Computed values

According to r2SCAN+rVV10, Mg2GaPN4 in Pc has a total magnetic moment per atom of 0.00 Bohr magnetons per atom.
At the r2SCAN+U level, ZnV₃O₈ in Iba2 shows a phonon mean free path at 50% cumulative lattice thermal conductivity at 300 K (BTE, r2SCAN+U) of 16.7 nm and a four-phonon contribution to the total scattering rate of heat-carrying phonons at 300 K (BTE, r2SCAN+U) of 17.4 %.
According to r2SCANh, Mg₃MoO₆ in R3 has a calculated direct band gap of 3.84 eV, a calculated band gap with SOC of 3.66 eV, a ρ of 4.24 g cm⁻³ and a decomposition energy ΔEd (compound minus competing phases) of 48 meV/atom.
According to r2SCAN meta-GGA, Sr3Sc2Ge3O12 in Ia-3d has a mean atomic volume of 13.1 Å^3/atom.
According to r2SCAN, of the electrons alone, at long wavelengths, Al₂TeS₂ in I4₁md has an optical anisotropy Δn of 0.051 and a n of 2.281.
At the DD-r2SCANH with spin-orbit coupling level, InAl₂P₃ in Cc shows a calculated band gap of 2.51 eV.
At the r2SCAN+rVV10 level, TeS₂ in R3̄m shows a modulus of rigidity (G) of 17 GPa and a Young's modulus of elasticity of 44 GPa.
According to r2SCAN meta-GGA, stannite-type Cu₂ZnSnS₄ has a mean atomic volume of 19.8 Å^3/atom. When Cu2ZnSnS4 (I-4) is measured, the volume is 20.02 Å³/atom (293 K, diffraction).
At the r2SCAN+U level, Ba₄Y₂Fe₂O₁₁ in Pmc2₁ shows a modulus of rigidity (G) of 54 GPa and a Young's modulus of elasticity of 138 GPa.
At the r2SCAN meta-GGA level, Ag2HgGeSeS3 in Pmn21 shows a ρ of 5.78 g cm⁻³, a decomposition energy ΔEd (compound minus competing phases) of 11 meV/atom and an E_coh of 2.96 eV per atom.
According to r2SCAN meta-GGA, Ba₃Lu₂O₆ in P4₂/ncm has a modulus of rigidity (G) of 41 GPa and a Young's modulus of elasticity of 109 GPa.
At the Boltzmann equation in r2SCAN level, CaSnO₃ in Pnma shows an off-diagonal fraction κOD/κL at 300 K (BTE, r2SCAN) of 7.89 %, a r2SCAN Boltzmann-transport lattice thermal conductivity anisotropy (highest/lowest direction) at 300 K of 1.08, a lowest directional κL at 300 K (r2SCAN, phonon BTE) of 6.55 W/m·K, an average relative linewidth ⟨Γ/ω⟩ at 300 K from the r2SCAN phonon Boltzmann equation of 1.96 %, a directionally averaged lattice thermal conductivity κL at 300 K from the r2SCAN phonon BTE of 6.83 W/m·K and an average lattice thermal conductivity at 300 K for a grain size of 20 nm (r2SCAN) of 3.23 W/m·K. Experimentally, CaSnO3 (Pnma) has a thermal conductivity of 0.0333 W/(cm K) (ceramic, 338.6 K, sample density 5.08 g/cm3, water absorption 0.57%, longitudinal heat flow).
At the r2SCAN meta-GGA level, the (001) facet of Mn₂FeAl₃ in P4/mmm shows a surface energy σ of 2.25 J/m2.
At the r2SCAN meta-GGA level, HfSiS in P4/nmm shows an intermediate-to-maximum principal plasma frequency ratio of 1, a total solar absorptance of a smooth, flat surface of 54 %, a T_vis (daylight, 200 nm thick film) of 0.00 %, a LSPR quality factor −ε′/ε″ (λ = 555 nm) of 0.00, a spectral reflectance at 555 nm of 43 % and a polarization-dependent reflectance difference (555 nm) of 3 points.
According to r2SCAN+rVV10, Hf₃CBi in Cmcm has a modulus of rigidity (G) of 60 GPa and a Young's modulus of elasticity of 157 GPa.
At the r2SCAN's bands fitted to HSE06's (with spin-orbit coupling) level, W₃TeO₁₂ in P1 shows a HSE06+SOC band gap of the bands used of 3.31 eV.
At the r2SCAN meta-GGA level, BaIn₂Al₂ in I4/mmm shows an intermediate-to-maximum principal plasma frequency ratio of 1, a total solar absorptance of a smooth, flat surface of 40 %, a T_vis (daylight, 200 nm thick film) of 0.00 %, a LSPR quality factor −ε′/ε″ (λ = 555 nm) of 0.08, a spectral reflectance at 555 nm of 61 % and a polarization-dependent reflectance difference (555 nm) of 0 points.
According to r2SCAN meta-GGA, Ti₄Al₂CN in P3̄m1 has a mean atomic volume of 13.4 Å^3/atom.
According to r2SCAN meta-GGA, Cu₂MnTe₃ in Fdd2 has a calculated band gap of 0.00 eV.
According to r2SCAN+rVV10, ordered KSb₀.₅As₀.₅ in P2₁/c has a total magnetic moment per atom of 0.00 Bohr magnetons per atom.
According to r2SCAN meta-GGA, the (100) facet of YPt₂Si in Pnma has a surface energy σ of 1.60 J/m2.
At the DFT (PBEsol) level, Ti₄WIr₃ in Im3̄m shows a logarithmic average phonon frequency ω_log with spin-orbit coupling of 14.0 meV, a London penetration depth λL in the clean limit, including SOC of 68 nm, a coherence length ξ of the defect-free superconductor with spin-orbit interaction of 59 nm, a relative width of the superconducting gap distribution on the Fermi surface (SOC included) of 60 % and a λ × mean-squared phonon energy with spin-orbit interaction of 236 meV².
According to r2SCAN meta-GGA, Mg₁₄GaBi in P6̄m2 has a ρ of 2.86 g cm⁻³, a decomposition energy ΔEd (compound minus competing phases) of 56 meV/atom, an E_coh of 1.84 eV per atom and a total DOS at the Fermi energy of 0.35 per eV per atom.
According to r2SCAN meta-GGA, V₂SiO₅ in I4₁/amd has a ρ of 3.90 g cm⁻³, a decomposition energy ΔEd (compound minus competing phases) of 4 meV/atom and an E_coh of 6.30 eV per atom.